Computed values

cubic Si<sub>3</sub>N<sub>4</sub> by r²SCAN → Pugh's ductility index (B/G) 1.17, longitudinal sound velocity 13.0 km s⁻¹, S-wave velocity V<sub>S</sub> 8.24 km s⁻¹, mean sound speed 9.06 km s⁻¹, T<sub>Debye</sub> 1336 K, lower limit of lattice thermal conductivity 4.0 W/mK; vs lab value: longitudinal speed of sound 12.55 km/s (cubic spinel (gamma), ceramic, Brillouin scattering), transverse speed of sound 7.84 km/s (cubic spinel (gamma), ceramic, Brillouin scattering); Si3N4 (phase not stated): Debye temperature 1150 K